Computed values

Formula; Space group; System; experiment; Functional; Remark; Result
NbP; I41md; P = 6 GPa; NbP (non-centrosymmetric body-centred tetragonal (NbAs type), I41md) at ambient pressure: highest zone-centre phonon 389.2 cm⁻¹ (single crystal, 300 K, polarized micro-Raman); DFT-PBEsol; without LO-TO splitting; maximum zone-center phonon frequency (no LO-TO splitting) 404 cm⁻¹
perovskite KMgH3; -; -2.25% [111] uniaxial strain; -; PET-MAD-S 1.6 (machine-learned potential); -; "strain energy per atom 2.090 meV per atom; longitudinal stress in uniaxial tension (+) or compression (−) -2.400 GPa"
TiTa2NbN4; I-4m2; -; -; DFT (LDA); -; D(E) averaged from about 0.2 eV below to about 0.2 eV above E_F 0.456 states/eV per atom
fluorite-type PtGa2; -; -1% isotropic strain within the (110) plane; -; DFT-PBEsol; -; "ρ_calc 10.78 g/cm3; mean nearest-neighbour distance 2.553 Å; shortest Pt nearest-neighbour distance 2.553 Å; first-shell Pt bond distance (max.) 2.564 Å; relative change in the (110) interplanar spacing 1.238 %"
rock-salt TiC; -; -; bulk modulus 240 GPa; DFT-PBEsol; -; K_0 267 GPa
LiAsCl6; R-3; -; -; DFT (LDA); without LO-TO splitting; maximum zone-center phonon frequency (no LO-TO splitting) 332 cm⁻¹
Mo2CGe; P-6m2; -; -; DFT-r2SCAN; without LO-TO splitting; maximum zone-center phonon frequency (no LO-TO splitting) 569 cm⁻¹
Mg3As2; C2/m; -; -; DFT-PBEsol; -; Debye temperature (elastic) 327.4 K
LaPd2Ge2; I4/mmm; -; -; PET-OMAD-S (machine-learned potential); -; formation energy -0.89 eV atom⁻¹
Ti2RuC; P63/mmc; -; -; DFT-r2SCAN; -; V/N 12.6 Å3/atom
rutile RhO2; -; -1.5% isotropic strain within the (110) plane; -; DFT-r2SCAN; -; V/N 10.1 Å3/atom
NbMo; P4/mmm; superlattice period 3 + 3; Nb0.5Mo0.5 (alloy, bcc, Im-3m): Debye temperature 380 K (calorimetric); MACE-MPA-0 (machine-learned potential); -; "isotropic shear modulus μ (Hill approximation) 60.89 GPa; polycrystalline Young's modulus (Hill) 168.9 GPa; Hill-averaged Poisson ratio 0.387; v_L (polycrystal) 5.963 km s⁻¹; transverse elastic wave velocity in the polycrystal 2.563 km s⁻¹; Debye temperature (elastic) 335.9 K"